Calculated properties

We ran r²SCAN on Sc2FeSi2 (scandium iron silicide) (C2/m) and found that its max. atomic-sphere spin moment ms is 1.90 Bohr magnetons.
We ran r²SCAN on intermetallic MgTiPt2 (P4/mmm) and found that its max. atomic-sphere spin moment ms is 0.57 Bohr magnetons.
We ran r²SCAN+U on GaZrMoO6 (P42nm) and found that its max. atomic-sphere spin moment ms is 0.55 Bohr magnetons, its average spin splitting in the highest 1 eV of occupied states is 0.029 eV, its average spin splitting within 1 eV above the conduction band minimum is 0.046 eV and its energy of the lowest competing magnetic order relative to the lowest altermagnetic order is 0.1 meV per magnetic atom.
We ran r²SCAN+U on Mn2WO5 (manganese tungsten oxide) (C2/c) and found that its max. atomic-sphere spin moment ms is 4.07 Bohr magnetons, its average spin splitting in the highest 1 eV of occupied states is 0.079 eV and its average spin splitting within 1 eV above the conduction band minimum is 0.038 eV.
We ran r²SCAN+U on Cd2Mn2O7 (cadmium manganese oxide) (P-1) and found that its max. atomic-sphere spin moment ms is 1.67 Bohr magnetons.
When VFeRhIr (I-4m2) is calculated with r²SCAN, the max. atomic-sphere spin moment ms is 3.13 Bohr magnetons.
When AgMgGe2O6 (C2/c) is calculated with r²SCAN, the max. atomic-sphere spin moment ms is 0.46 Bohr magnetons.
When Ba3MgMo2O9 (C2) is calculated with r²SCAN+U, the max. atomic-sphere spin moment ms is 0.49 Bohr magnetons and the energy of the lowest competing magnetic order relative to the lowest altermagnetic order is -26 meV per magnetic atom.
When AgV4S8 (C2/m) is calculated with r²SCAN, the max. atomic-sphere spin moment ms is 1.29 Bohr magnetons.
We ran r²SCAN on intermetallic Ti5CuZn2 (I4/mmm) and found that its max. atomic-sphere spin moment ms is 0.72 Bohr magnetons.
When Fe3Sb2O4Br4 (Cmce) is calculated with r²SCAN+U+rVV10, the max. atomic-sphere spin moment ms is 3.30 Bohr magnetons, the average spin splitting in the highest 1 eV of occupied states is 0.008 eV, the average spin splitting within 1 eV above the conduction band minimum is 0.001 eV and the energy of the lowest competing magnetic order relative to the lowest altermagnetic order is 0.2 meV per magnetic atom.
When intermetallic Sc2Hf2Co3 (R-3m) is calculated with r²SCAN, the max. atomic-sphere spin moment ms is 1.08 Bohr magnetons.
We ran r²SCAN+U on Rb4YNp3O12 (rubidium yttrium neptunium oxide) (I4/mmm) and found that its max. atomic-sphere spin moment ms is 1.72 Bohr magnetons.
When Ti8CuSb2 (titanium copper antimonide) (C2/m) is calculated with r²SCAN, the max. atomic-sphere spin moment ms is 0.70 Bohr magnetons.
We ran r²SCAN on intermetallic MnCoPtZn (F-43m) and found that its max. atomic-sphere spin moment ms is 3.79 Bohr magnetons.
When KBaRhO3 (potassium barium rhodium oxide) (C2/m) is calculated with r²SCAN, the max. atomic-sphere spin moment ms is 0.98 Bohr magnetons.
We ran r²SCAN on intermetallic Sc2Mn17 (P1) and found that its max. atomic-sphere spin moment ms is 3.73 Bohr magnetons.
When Pb2VO(PO4)2 (P2_1/c) is calculated with r²SCAN+U, the max. atomic-sphere spin moment ms is 0.72 Bohr magnetons and the energy of the lowest competing magnetic order relative to the lowest altermagnetic order is -0.1 meV per magnetic atom. When it is measured, the ordered moment is 0.68 μB (for V, at 1.5 K, by neutron diffraction, on a single crystal).
We ran r²SCAN+rVV10 on YMnInSe3 (Cmcm) and found that its max. atomic-sphere spin moment ms is 4.10 Bohr magnetons.
We ran r²SCAN on VCrRh6 (P-6m2) and found that its max. atomic-sphere spin moment ms is 2.49 Bohr magnetons.
We ran r²SCAN on GdH3 (gadolinium hydride) (P6_3/mmc) and found that its max. atomic-sphere spin moment ms is 6.81 Bohr magnetons.
When K4Cu3Cl10 (potassium copper chloride) (I4/mmm) is calculated with r²SCAN+U, the max. atomic-sphere spin moment ms is 0.47 Bohr magnetons.
We ran r²SCAN on LaY4Mg (P4/mmm) and found that its max. atomic-sphere spin moment ms is 0.30 Bohr magnetons.
We ran r²SCAN+U on MgMo2O2(PO4)2 (P1) and found that its max. atomic-sphere spin moment ms is 1.63 Bohr magnetons.
We ran r²SCAN on intermetallic VCo6Ga5 (Cmmm) and found that its max. atomic-sphere spin moment ms is 1.04 Bohr magnetons.
We ran r²SCAN+U on K2ScNp3O12 (C2/m) and found that its max. atomic-sphere spin moment ms is 0.96 Bohr magnetons, its average spin splitting in the highest 1 eV of occupied states is 0.020 eV, its average spin splitting within 1 eV above the conduction band minimum is 0.022 eV and its energy of the lowest competing magnetic order relative to the lowest altermagnetic order is -0.1 meV per magnetic atom.
We ran r²SCAN on MgZrCo2 (P4/mmm) and found that its max. atomic-sphere spin moment ms is 1.35 Bohr magnetons.
When Sr4CuZnW2O12 (P4/m) is calculated with r²SCAN+U, the max. atomic-sphere spin moment ms is 0.75 Bohr magnetons.
We ran r²SCAN on Mn3Se4 (P-1) and found that its max. atomic-sphere spin moment ms is 4.22 Bohr magnetons.
We ran r²SCAN on KCu2(SeO4)2(OH)2 (C2/m) and found that its max. atomic-sphere spin moment ms is 0.31 Bohr magnetons.
We ran r²SCAN on Sr3RuN3 (strontium ruthenium nitride) (Cmcm) and found that its max. atomic-sphere spin moment ms is 0.39 Bohr magnetons.
We ran r²SCAN on Co2Pt9Cu (P4/mmm) and found that its max. atomic-sphere spin moment ms is 2.33 Bohr magnetons.